Computed values

DD-RSH-CAM predicts that a chromium-on-zinc substitution in indium gallium zinc oxide (space group R3m, No. 160) (remark: less sure for a partly filled d or f shell; the host's gap may be too wide; this method missed its lab check) has a (3+/2+) CTL above the VBM of 0.45 eV, a (3+/2+) CTL below the CBM of 4.01 eV, a (2+/+) CTL above the VBM of 2.28 eV and a (2+/+) CTL below the CBM of 2.19 eV.
RPBE ΔSCF on r2SCAN+rVV10 geometries gives a surface Ir atom (bonded to 9 Ir, and to C and Al of the adsorbate; 0.2 Å above the adsorbate-free surface's top heavy atom) beside intact adsorbed AlMeCl2 on clean Ir(111) surface (at a coverage of 0.98/nm²) (remark: its lab check passed, but had no case like this) an Ir 4f7/2 binding energy (referenced to the Fermi level, calibrated to one measured line) of 60.55 eV and a ΔEB(Ir 4f7/2) relative to the substrate line of -0.26 eV.
optB88-vdW//r2SCAN+rVV10 gives the reaction [C5H7O2]* + HfCl4 → Cl* + [C5H7O2]HfCl3* at a full inhibitor layer of acetylacetone (enol) (bound by Hacac → C5H7O2* + ½ H2; 2.7 per nm²) on clean W(110) surface (cell footprint 1.48 nm²) (remark: not checked against measurements; a higher saddle may lie on the way; an unconfirmed saddle) a ΔETS (vs. separated reactants) of 0.53 eV and an energy barrier with respect to the adsorbed state of 1.01 eV.
r2SCAN + one-dimensional multiphonon theory with HSE06 coupling predicts that carbon in an interstitial position in 2H-aluminum nitride (total magnetization (μB): 1 for q = +1, 2 for q = 0) (remark: the spin is unsure; from an extrapolated curve; depends on where the coupling is taken; such values missed their lab check badly, and real capture can be far faster) has a hole capture cross-section σp at 300 K via direct multiphonon emission, defect charge q = 0 before capture of 3.4e-19 cm².
r2SCAN ΔSCF on r2SCAN+rVV10 geometries gives an N atom (in C16H41N4Nb; bonded to H, 2 C and Nb; donating an H bond to O; N-C 1.49 Å, N-Nb 2.38 Å) of reacted Nb(NtBu)(NEt2)3 (turned into C16H41N4Nb (with H2 from the slab, on O)) on low-cristobalite SiO2 (101) facet terminated by single silanols at 4.9/nm² (at a coverage of 0.61/nm²) (remark: not checked against measurements; other products may be lower) a core-level N 1s binding-energy shift (relative to N bonded to 2 C and Nb in gaseous Nb(NtBu)(NEt2)3) of 2.70 eV, an initial-state part of the N 1s shift (relative to N bonded to 2 C and Nb in gaseous Nb(NtBu)(NEt2)3) of 2.64 eV and a final-state (screening) part of the N 1s shift (relative to N bonded to 2 C and Nb in gaseous Nb(NtBu)(NEt2)3) of 0.06 eV.
r2SCAN + Landauer transport gives the Σ59 (553)[1-10] symmetric tilt grain boundary in CsCl-type RuAl (remark: this method missed its lab check on pure metals' clean boundaries) an ASR (area-specific resistance) of 1.08 fΩ m², an electron reflection coefficient R (mean) of 60.0 % and a ballistic Landauer conductance per unit area of 0.5542 ×10¹⁵ S/m².
r²SCAN predicts that zinc in an interstitial position in zirconia (space group P42/nmc, No. 137) has a minimum Zn–O interatomic distance in charge state 0 of 1.99 Å.
HSE06-D3(BJ)//r2SCAN+rVV10 gives the reaction Ga* + 3 F* + 3 SiCl4(g) → Ga vacancy + GaCl3(g) + 3 SiFCl3(g) at a top Ga atom (originally bonded to 5 F) on GaF3(01-12) (5-fold-coordinated site) (simulation cell with a 2.01 nm² cross-section parallel to the surface) (remark: r2SCAN+rVV10 missed its lab check on which materials etch) a total reaction energy per atom removed of 1.58 eV.
LDA gives rutile TiO2 ((101) film strained 50% of the way to the lattice of WO2, space group P1, the ideal rutile cell's axes) (remark: the same calculation in PBEsol on the r2SCAN+rVV10 structure missed its lab check) an optical relative permittivity parallel to a of 6.94, a b-axis optical permittivity of 7.14 and a clamped-ion dielectric constant in the c direction of 8.83.
RPBE//rev-vdW-DF2 predicts that the reaction 3/2 Al(CH3CH(CH2)CH3)3(g) + CoCp2(g) → CoAl(s) + 1/2 AlCp(g) + 3/2 CpH(g) + 3/2 CH3CH(CH3)CH3(g) + 3 CH3C(CH2)CH3(g) (remark: this method missed its lab check, putting depositions too far uphill) has a ΔEel for the reaction of -1.23 eV, a reaction free energy ΔG(T = 200 °C, pi = 1 bar for each gas) of -4.29 eV, a reaction free energy ΔG(T = 300 °C, pi = 1 bar for each gas) of -4.89 eV and a reaction free energy ΔG(T = 400 °C, pi = 1 bar for each gas) of -5.47 eV.
r2SCAN+rVV10 gives a shorted MIM capacitor with a wurtzite Al0.67Sc0.33N(0001) dielectric and Mo(110) electrodes (monodomain layer 10 cation planes thick, lower-fraction cation ordered into zigzag chains, abrupt junctions, bcc Mo strained to be commensurate with the layer) (remark: not checked against measurements) an internal electric field along the film normal (positive along the polarization) of 1.8 MV/cm.
PBEsol predicts that Cd at the (10-12)[1-210] symmetric tilt grain boundary of hcp Ti (Γ = 1/0.81 atoms/nm²) (remark: only its sign in r2SCAN was checked against measurements; the host has moments that may be an artifact) has a solute-induced change in the work of separation per solute atom in the Rice-Wang model, lowest-energy site on either fracture surface (negative = embrittling) of -0.79 eV.
HSE06 gives free-standing 2H-WSe2 monolayer with an B interstitial inside the layer a lowest-energy charge state for a mid-gap Fermi level of 0.00 e, a highest thermodynamically stable charge state of 1 e and a minimum stable charge state of -1 e.
HSE06 on r2SCAN geometries gives an O atom (bonded to 1 In, 1 Ga and 2 Zn; 3.98 Å from the defect) at interstitial H (charge +1; as a hydroxyl; nearest metals Zn at 2.4 Å, Zn at 2.6 Å, Zn at 2.9 Å, In at 2.9 Å and In at 3.4 Å) in amorphous In-Ga-Zn oxide (In:Ga:Zn = 1:1:2) (remark: such values missed their lab check; a learned potential made the glass; the sign means little, as η is near 1) a NQCC C_Q for ¹⁷O of 3.78 MHz.
HSE06 (as a correction to r2SCAN forces) gives zinc-blende CdTe (space group F-43m) a unit-cell parameter a of 6.560 Å. Experimentally, CdTe (F-43m) has a = 6.481 Å.
r²SCAN gives wurtzite GaN with In on 8.33% of the cation sites (stress-free, one quasi-random Ga44In4N48 cell, lowest unconstrained path found for polarization reversal in 48 formula units) (remark: not checked against measurements) a polarization switching barrier of 113.1 meV per formula unit.
PBEsol + transition-state theory with r2SCAN vibrations gives the Au vacancy on Al-terminated fluorite AuAl2(111) (unreconstructed surface, lowest-energy termination) (remark: the same calculation in r2SCAN missed its lab check on pure metals' adatoms; its lowest form is Al vacancy plus Al on Au's site; a lower path may exist; this ideal face wouldn't be stable in equilibrium) a log10 of the defect diffusion coefficient in cm²/s at 300 °C of -12.1, a log10 of the surface diffusion coefficient for mass transport times layer thickness, δD_s in cm³/s, at 100 °C for the stoichiometric crystal of -39.2, a log10 of the surface diffusion coefficient for mass transport times layer thickness, δD_s in cm³/s, at 300 °C for the stoichiometric crystal of -27.9 and a log10 of the surface diffusion coefficient for mass transport times layer thickness, δD_s in cm³/s, at 400 °C for the stoichiometric crystal of -24.7.
PBE0-D3(BJ) on r2SCAN+rVV10 geometries gives the reaction P=O + H2O → P(OH)-OH of one molecule with one P=O bond in PSG with a cation fraction P/(P + Si) of 1/9 (model Si32P4O74) (site-averaged over 3 representative bonds) (remark: barely checked against measurements; the glass is a bond-switching model; probably about 0.2 eV too low, to judge by coupled cluster on molecules) an ETS (vs. free gas + empty glass) of 1.19 eV and a ΔE‡ relative to the molecule's lowest minimum beside the bond of 1.66 eV.
ωB97M-V//ωB97X-D3(BJ) predicts that the vapor-phase conversion of MoOCl4 and SiH2I2 into MoOCl3I and SiH2ClI by exchange of ligands (remark: not checked against measurements) has a Δ‡H at 298 K (singlet PES, referenced to separated reactants) of 69.5 kJ/mol.
r2SCAN-D4//ωB97X-D3(BJ) predicts that the gas-phase dissociative electron attachment e⁻ + InMeI2 → InMeI + I⁻ (remark: not checked against measurements) has an Eth (thermochemical, 0 K) of -0.23 eV.
a mean-field microkinetic model on optB88-vdW//rev-vdW-DF2 (worse than guessing on published processes) gives thermal ALD of Mo on Mo(110) from Mo(PhEt)2, then O2, then NH3 (doses: 10 Pa for 2 s then 100 Pa for 10 s then 100 Pa for 10 s, with 5 s purges, PhEt: ethylbenzene) (remark: this model missed its lab check; the model has no sink for the precursor's carbon, so any that stays limits growth; saturation is unsure, as dense layers rebuild the surface; self-limited growth) a net growth per cycle of molybdenum at a deposition temperature of 400 °C of 1.2 atoms/nm².
r2SCAN ΔSCF predicts that a hydrogen–carbon defect pair (H_i–C_N) in disilicon dinitride oxide (space group Cmc21, No. 36) (charge 0, atom: C with 1 H at 1.11 Å and 3 Si at 1.82 to 1.83 Å, part of the defect) (remark: such values missed their lab check) has a C 1s binding energy minus that of carbon substituting for nitrogen in charge state -1 of 2.88 eV, an initial-state contribution to the C 1s core-level shift relative to substitutional C on the N site in charge state -1 of 2.53 eV and a final-state contribution to the C 1s core-level shift relative to C on the N site in charge state -1 of 0.35 eV.
r2SCAN+rVV10 gives sphalerite-type Al0.75Sc0.25N with Lu occupying 4.17% of the cation sublattice (stress-free, Al34Sc12Lu2N48 SQS supercell, one configuration) a cell volume per cation of 23.09 Å³.
harmonic transition-state theory on RPBE//rev-vdW-DF2 predicts that the reaction of adsorbed Rh(CH2CHCH2)2 with adsorbed H to form adsorbed Rh(CH2CHCH2) and CH3CHCH2 on silicon-terminated RhSi(011) (MnP-type structure with b < a < c) (remark: the saddle is only one stage's, and another may be higher; DFT didn't follow the whole path) has a log10 of the forward reaction rate per site in s⁻¹ at unit coverages and 200 °C of 7.0, a log10 of the forward reaction rate per site in s⁻¹ at unit coverages and 300 °C of 8.3, a log10 of the forward reaction rate per site in s⁻¹ at unit coverages and 400 °C of 9.2 and a base-10 logarithm of the per-site reverse rate constant in s⁻¹ at 300 °C and unit coverages of 0.7.